First-principles data

When ZnO in the flat-layer P6_3/mmc-type hexagonal structure (planarity imposed), 16.7% of cation sites occupied by Be (cell and ions relaxed to zero stress, single Zn40Be8O48 SQS cell) is calculated with r2SCAN+rVV10 (remark: not checked against measurements), the cell parameter a is 3.265 Å and the cell length c is 4.602 Å.

When La,P-codoped polar orthorhombic Hf0.5Zr0.5O2 (Pca2₁) with 6.25% La and 6.25% P on the cation sites (cell and ions relaxed to zero stress, single Hf14Zr14La2P2O64 SQS cell) is calculated with r2SCAN+rVV10 (remark: not checked against measurements; the polar phase is strongly distorted; a more distorted form of the stress-free polar phase is lower), the cell parameter a is 5.310 Å, the b-axis length is 5.075 Å and the cell length c is 5.114 Å.

We ran DFT (LDA) on the perovskite polymorph of CaHfO3 (P21/m phase, (001) film, biaxial strain of -2%, a ≤ b in pseudocubic notation) (remark: not checked against measurements) and found that its lattice parameter along the a axis is 3.859 Å, its cell length b is 3.859 Å, its unit-cell dimension c is 3.995 Å, its V/f.u. is 59.45 Å³, its average M–X–M angle between connected octahedra is 143.9 ° and its maximum deviation of the cell angles from 90° is 2.0 °.

When yttrium-doped wurtzite Al0.83Sc0.17N (8.33% of cation sites) (cell and ions relaxed to zero stress, single Al36Sc8Y4N48 SQS cell) is calculated with DFT (LDA) (remark: not checked against measurements), the cell parameter a is 3.227 Å and the cell length c is 4.977 Å.

We ran DFT-PBEsol on layered hexagonal (held flat) GaN with Sc on 16.7% of the cation sites (clamped to the wurtzite phase's (0001) plane at +3% biaxial strain, one quasi-random Ga40Sc8N48 cell) (remark: not checked against measurements) and found that its cell parameter a is 3.335 Å and its cell length c is 4.703 Å.

When beryllium-doped wurtzite Zn0.67Mg0.33O (16.7% of cation sites) (cell and ions relaxed to zero stress, single Zn24Mg16Be8O48 SQS cell) is calculated with DFT-PBEsol (remark: not checked against measurements), the cell parameter a is 3.155 Å and the cell length c is 5.026 Å.

When polar orthorhombic (Pca21) Hf0.5Zr0.5O2 with Ce on 6.25% of the cation sites ((001) film at +1% biaxial strain, one quasi-random Hf15Zr15Ce2O64 cell) is calculated with DFT (LDA) (remark: not checked against measurements), the cell parameter a is 5.267 Å, the b-axis length is 5.075 Å and the cell length c is 5.008 Å.

We ran r2SCAN+rVV10 on wurtzite GaN with Dy on 8.33% of the cation sites (stress-free, one quasi-random Ga44Dy4N48 cell) (remark: not checked against measurements) and found that its cell parameter a is 3.231 Å and its cell length c is 5.214 Å.

When wurtzite GaN with Li on 2.08% of the cation sites and Hf on 4.17% of the cation sites (stress-free, one quasi-random Ga45Hf2LiN48 cell) is calculated with DFT-PBEsol (remark: not checked against measurements), the cell parameter a is 3.200 Å and the cell length c is 5.193 Å.

We ran DFT-PBEsol on polar orthorhombic (Pca21) ZrO2 with Al on 12.5% of the cation sites, Ge on 6.25% of the cation sites and compensating vacancies on 3.12% of the O sites (stress-free, one quasi-random Zr26Al4Ge2O62 cell) (remark: not checked against measurements; the polar phase is strongly distorted) and found that its cell parameter a is 5.262 Å, its b-axis length is 5.007 Å and its cell length c is 5.043 Å.

We ran DFT (LDA) on GaN in the flat-layer P6_3/mmc-type hexagonal structure (planarity imposed), 8.33% of cation sites occupied by La (in-plane lattice fixed to that of wurtzite (0001) at -3% biaxial strain, one Ga44La4N48 special quasirandom structure) (remark: not checked against measurements) and found that its cell parameter a is 3.126 Å and its cell length c is 5.944 Å.

We ran DFT (LDA) on rutile TiO2 with 2 Ti replaced by Al and 1 oxygen vacancy in a supercell of 16 formula units (lowest-energy arrangement considered, +1% biaxial epitaxial strain, (110) film, space group Cm, No. 8, ideal rutile axes ordered a ≤ b) (remark: not checked against measurements; the rutile cell can't hold a distortion that may lower it; for one orientation of the dopants) and found that its lattice parameter along the a axis is 4.546 Å, its cell length b is 4.546 Å, its unit-cell dimension c is 2.941 Å, its V/f.u. is 30.40 Å³ and its maximum deviation of the cell angles from 90° is 0.2 °.

We ran r2SCAN+rVV10 on ZrO2:Sc (Pca2₁, 6.25% cation-site substitution, 1.56% of O sites vacant for charge balance) ((111) layer biaxially strained by +3%, one Zr30Sc2O63 quasirandom cell, no configurational averaging) (remark: not checked against measurements; the polar phase is strongly distorted) and found that its cell parameter a is 5.322 Å, its b-axis length is 5.120 Å and its cell length c is 5.141 Å.

We ran DFT-PBEsol on AlN in the flat-layer P6_3/mmc-type hexagonal structure (planarity imposed), 16.7% of cation sites occupied by In (in-plane lattice fixed to that of wurtzite (0001) at +1% biaxial strain, one Al40In8N48 special quasirandom structure) (remark: not checked against measurements) and found that its cell parameter a is 3.211 Å and its cell length c is 4.588 Å.

When Al,Ce-codoped polar orthorhombic (Pca2_1) ZrO2 with Al on 6.25% and Ce on 3.12% of the cation sites and compensating vacancies on 1.56% of the O sites (cell and ions relaxed to zero stress, single Zr29Al2CeO63 SQS cell) is calculated with r2SCAN+rVV10 (remark: not checked against measurements), the cell parameter a is 5.265 Å, the b-axis length is 5.056 Å and the cell length c is 5.069 Å.

We ran DFT (LDA) on wurtzite AlN alloyed with Ca and Ge at 16.7% and 16.7% of the cation sites, respectively (cell and ions relaxed to zero stress, single Al32Ca8Ge8N48 SQS cell) (remark: not checked against measurements) and found that its cell parameter a is 3.194 Å and its cell length c is 5.097 Å.

When halite-type AlN with indium replacing 4.17% of the host cations (cell and ions relaxed to zero stress, single Al46In2N48 SQS cell) is calculated with DFT-PBEsol (remark: not checked against measurements), the cell parameter a is 4.078 Å.

When the 180° domain wall on the (100) plane in tetragonal PbTi0.500Hf0.500O3 (single random configuration of 180 sites) is calculated with r2SCAN+rVV10, the a (single domain) is 4.002 Å and the monodomain lattice parameter c is 4.157 Å.

When dicopper antimonide (P4/nmm) is calculated with RPBE, the unit-cell edge length a is 4.0793 Å and the cell length c is 6.2101 Å. Measurements on it find a = 3.99, c = 6.09 Å (Cu2Sb type).

We ran DFT (r2SCAN) on polar orthorhombic (Pca21) HfO2 with Nb on 12.5% of the cation sites and N on 6.25% of the anion sites (stress-free, one quasi-random Hf28Nb4O60N4 cell) (remark: not checked against measurements) and found that its cell parameter a is 5.241 Å, its b-axis length is 5.012 Å and its cell length c is 5.054 Å.

When Pt5AgSi (P4/mmm) is calculated with RPBE, the unit-cell edge length a is 3.9879 Å and the cell length c is 7.1805 Å.

When Ruddlesden-Popper Sr3Ti2O7 with 2 Sr replaced by Ca per 2 formula units (lowest arrangement found, stress-free, space group Cc, the ideal Ruddlesden-Popper cell's axes a ≤ b) is calculated with DFT-PBEsol (remark: not checked against measurements), the lattice parameter along the a axis is 3.881 Å, the cell length b is 3.881 Å, the unit-cell dimension c is 19.803 Å, the V/f.u. is 149.14 Å³, the average M–X–M angle between connected octahedra is 168.4 ° and the maximum deviation of the cell angles from 90° is 0.4 °.

We ran r2SCAN+rVV10 on AlN in the flat-layer P6_3/mmc-type hexagonal structure (planarity imposed), 16.7% of cation sites occupied by Sc (in-plane lattice fixed to that of wurtzite (0001) at 0% biaxial strain, one Al40Sc8N48 special quasirandom structure) (remark: not checked against measurements) and found that its cell parameter a is 3.180 Å and its cell length c is 4.444 Å.

When zinc-blende-type AlN alloyed with Sc at a cation fraction of 25% (cell and ions relaxed to zero stress, single Al36Sc12N48 SQS cell) is calculated with DFT (r2SCAN), the cell parameter a is 4.496 Å.

We ran r2SCAN+rVV10 on perovskite SrTiO3 ((110) film clamped to the lattice of CaRuO3, space group Imm2, pseudocubic axes a ≤ b) (remark: not checked against measurements) and found that its lattice parameter along the a axis is 3.884 Å, its cell length b is 3.885 Å, its unit-cell dimension c is 3.816 Å, its V/f.u. is 57.56 Å³, its average M–X–M angle between connected octahedra is 170.2 ° and its maximum deviation of the cell angles from 90° is 2.0 °.

When LaCo2B2 (I4/mmm) is calculated with DFT (r2SCAN), the unit-cell edge length a is 3.581 Å and the cell length c is 10.285 Å. When it is measured, a = 3.611, c = 10.205 Å (300 K, synchrotron powder XRD).

When Re2P (Pnma) (c > a > b) is calculated with DFT (r2SCAN), the unit-cell edge length a is 5.528 Å, the b-axis length is 2.945 Å and the cell length c is 10.056 Å. Measurements on it find a = 5.54, b = 2.939, c = 10.04 Å (diffraction, on the paper's own axes).

We ran r2SCAN+rVV10 on wurtzite Al0.67Sc0.33N carrying Ca on the cation sublattice at 4.17% site occupancy and O on the anion sublattice at 4.17% site occupancy (cell and ions relaxed to zero stress, single Al30Sc16Ca2N46O2 SQS cell) (remark: not checked against measurements) and found that its cell parameter a is 3.303 Å and its cell length c is 4.952 Å.

We ran r2SCAN+rVV10 on HfO2:Y (Pca2₁, 18.8% cation-site substitution, 4.69% of O sites vacant for charge balance) (cell and ions relaxed to zero stress, single Hf26Y6O61 SQS cell) (remark: the polar phase is strongly distorted) and found that its cell parameter a is 5.206 Å, its b-axis length is 5.096 Å and its cell length c is 5.120 Å.

We ran DFT-PBEsol on Zr-alloyed anatase TiO2 with 1 Zr on the Ti sublattice per 8 formula units ((101) film at -2% biaxial strain, space group Cm, the ideal anatase cell's axes) (remark: not checked against measurements) and found that its lattice parameter along the a axis is 3.838 Å, its cell length b is 3.720 Å, its unit-cell dimension c is 9.656 Å, its V/f.u. is 34.43 Å³ and its maximum deviation of the cell angles from 90° is 2.6 °.

We ran hybrid DFT (HSE06) on wurtzite ZnO with Hf on 2.08% of the cation sites and compensating vacancies on 2.08% of the cation sites (stress-free, one quasi-random Zn46HfO48 cell) (remark: not checked against measurements) and found that its cell parameter a is 3.263 Å and its cell length c is 5.212 Å.

We ran r2SCAN+rVV10 on wurtzite AlN alloyed with Sr and Si at 4.17% and 4.17% of the cation sites, respectively (cell and ions relaxed to zero stress, single Al44Sr2Si2N48 SQS cell) (remark: not checked against measurements) and found that its cell parameter a is 3.129 Å and its cell length c is 5.018 Å.